lanthanum manganese iridium silicide La$_{2}$MnIr$_{3}$Si$_{4}$ (P$\bar{4}$m2, no. 115), $\mathrm{V_{Si}}$ (q = 0) defect (site 2 of 3), 30-atom cell, μ$_{i}$ = μ$_{i}$(pure element); r2SCAN; E$_{f}$: 2.43 eV
orthorhombic CdSnO$_{3}$, $\mathrm{Se_{O}}$ defect (3-fold site), 4.17% Se doping; HSE06; theoretical largest eigenvalue gap in the neighborhood of the Fermi level: 1.653 eV; theoretical energy separation between the highest filled and lowest empty states: 1.653 eV [expt.: undoped CdSnO3 (Pnma): optical gap = 3.0 eV (at an unstated temperature)]
Co$_{6}$Pd intermetallic (I4/mmm, no. 139), (100)-oriented surface, 6.3 Å slab; PBEsol; vacuum work function: 4.53 eV
HfZrAg2, (110) film, about 7 Å thick, with Ti for the outermost Zr; PBEsol; vacuum work function: 4.11 eV
cadmium mercury telluride Cd$_{5}$HgTe$_{6}$ (C2, no. 5), (100)-oriented surface, 13.8 Å slab; PBEsol; VBM depth below vacuum: 5.12 eV
calcium tin oxide CaSnO$_{3}$ (Pnma, no. 62), (100)-oriented surface, 5.7 Å slab; PBEsol; conduction band minimum below the vacuum level: 3.70 eV
corundum-type Ti$_{2}$O$_{3}$ (R$\bar{3}$c, no. 167), $\mathrm{Re_{Ti}}$ defect, 1/16 substitution; r2SCAN; length of lattice vector a: 5.038 Å; c: 14.08 Å; average distance from the impurity site to the 6 nearest atoms: 2.081 Å; relative change in mean atomic volume: -0.006 %
α-cristobalite GeO$_{2}$, $\mathrm{Li_{Ge}}$ defect, 1/8 substitution; SCAN; net magnetic moment of the simulation cell (spin only): 1 Bohr magnetons; maximum site-projected spin moment: 0.387 Bohr magnetons
Pt$_{2}$Ag intermetallic (P$\bar{3}$m1, no. 164); r2SCAN+SOC; N(E) within ~0.2 eV of E$_{F}$: 0.870 states/eV per atom; Fermi-surface average of v$_{F}$: 4.608 10⁵ m/s
L12 TiPd3 (Pm-3m), (311) surface, 7.0 Å film; PBEsol; N(E) within ~0.2 eV of E$_{F}$: 0.597 states/eV per atom
SnGeSe$_{4}$ (P2$_{1}$/m, no. 11); LDA (remark: doubtful: the gap is so narrow that the bands may be crossed or inverted); theoretical energy gap: 0.10 eV
AuPS$_{2}$, $\mathrm{V_{P}}$ (q = 0) defect in a sheet, 32-atom simulation cell; PBEsol (remark: doubtful); VBM depth below vacuum: 5.34 eV
Zr$_{3}$Ti$_{2}$Ag intermetallic (P4/mmm, no. 123), (110)-oriented surface, 8.7 Å slab; PBEsol; vacuum work function: 3.92 eV
cesium barium tin sulfide Cs$_{2}$BaSn$_{2}$S$_{4}$ (C2/m, no. 12); r2SCAN; length of lattice vector a: 18.48 Å; cell parameter along the b axis: 4.196 Å; c: 8.908 Å
chromium carbide Cr$_{3}$C$_{2}$ (Cmcm, no. 63), $\mathrm{Mn_{Cr}}$ defect (site 1 of 2), 1/18 substitution; r2SCAN+rVV10; substitution energy: 0.21 eV
monoclinic Y$_{2}$O$_{3}$ (C2/m, no. 12); SevenNet-0 (machine-learned potential); E$_{f}$: -3.54 eV atom⁻¹ [expt.: Y2O3 (cubic, Ia-3): formation enthalpy = -455.4 kcal/mol, or -3.95 eV/atom (298 K)]
Sr8N4O (F-43m), (001) surface, 16.2 Å film; rSCAN (remark: doubtful: it includes the strain energy of another functional's geometry); surface energy γ: 0.47 J m-2
Cu$_{5}$Zn$_{2}$Al intermetallic (I4/mmm, no. 139), (100)-oriented surface, 5.6 Å slab; HSE12s; theoretical energy gap: 0.00 eV
Na$_{3}$Ba$_{3}$As$_{2}$Bi, (10$\bar{1}$0)-oriented film, ~7 Å thick, indexed on the ordered crystal's axes, outermost Ba replaced by Ca; HISS; theoretical energy gap: 0.70 eV
gold indium bismuth antimonide Au$_{2}$In$_{2}$BiSb (P$\bar{4}$m2, no. 115), $\mathrm{V_{In}}$ (q = 0) defect (site 1 of 2), 24-atom simulation cell; SCAN+rVV10; N(E) within ~0.4 eV of E$_{F}$: 0.381 states/eV per atom
titanium germanide TiGe, (001)-oriented film, approx. thickness 9 Å, Si instead of the outermost Ti; MS1; vacuum work function: 4.66 eV
TaMnFeSn intermetallic (F$\bar{4}$3m, no. 216), (110)-oriented surface, 6.4 Å slab; PBEsol+SOC; maximum site-projected spin moment: 3.181 Bohr magnetons; maximum absolute site-resolved orbital moment m$_{orb}$: 0.046 Bohr magnetons
magnesium manganese copper sulfide MgMnCu$_{2}$S$_{4}$ (I$\bar{4}$2m, no. 121); PET-OMat-S (machine-learned potential); elastic modulus C$_{44}$: 19.68 GPa; Poisson's ratio ν$_{H}$ in the Hill approximation: 0.403; longitudinal wave speed c$_{L}$ in a polycrystal: 4.883 km s⁻¹; S-wave velocity of the polycrystalline material: 1.971 km s⁻¹; Θ$_{D}$ (elastic): 247.8 K
TaRh$_{3}$ intermetallic, (0001)-oriented film, ca. 11 Å thick; SOGGA; vacuum work function: 4.98 eV
Hf$_{2}$MnRh intermetallic (P4/mmm, no. 123), $\mathrm{Cu_{Mn}}$ defect, 1/8 substitution; PBEsol; substitution energy: 0.61 eV
titanium vanadium molybdenum carbide Ti$_{6}$VMoC$_{4}$ (R3m, no. 160), neutral interstitial vanadium, 24-atom simulation cell; LDA; N(E) within ~0.4 eV of E$_{F}$: 0.683 states/eV per atom
Ga$_{3}$Al$_{3}$Sb$_{2}$PAs$_{3}$ (Cm, no. 8), (010)-oriented surface, 6.1 Å slab; r2SCAN; conduction band minimum below the vacuum level: 4.83 eV
rock-salt SnSe; r2SCAN; Voigt–Reuss–Hill shear modulus: 31.94 GPa; polycrystalline Young's modulus (Hill): 79.75 GPa; elastic modulus C$_{11}$: 135.1 GPa; elastic modulus C$_{12}$: 11.67 GPa; elastic modulus C$_{44}$: 19.88 GPa; Poisson's ratio ν$_{H}$ in the Hill approximation: 0.248 [expt.: SnSe (Pnma): shear modulus = 9.7 GPa (ultrasonic pulse echo), Poisson's ratio = 0.37 (ultrasonic pulse echo); SnSe (α, Pnma): Young's modulus = 39 GPa]
MnCoPt$_{6}$Pd$_{2}$Ni$_{2}$ (Pm, no. 6); HSE06; N(E) within ~0.4 eV of E$_{F}$: 0.414 states/eV per atom; DOS spin polarization near E$_{F}$: -16.37 %; maximum site-projected spin moment: 4.250 Bohr magnetons
VSnPt2Se8 (C2/m), sheet, 1 layer; BEEF-vdW (remark: doubtful: it includes the strain energy of another functional's geometry); E$_{f}$: -0.31 eV atom⁻¹
kesterite-type Cu$_{2}$ZnSnSe$_{4}$, $\mathrm{Pt_{Sn}}$ defect, 1/5 substitution; PET-OMat-S (machine-learned potential); substitution energy: 1.55 eV
Rb$_{2}$AgBr$_{3}$Cl (Amm2, no. 38), $\mathrm{V_{Ag}}$ (q = 0) defect, 28-atom simulation cell; PBEsol; N(E) within ~0.4 eV of E$_{F}$: 0.431 states/eV per atom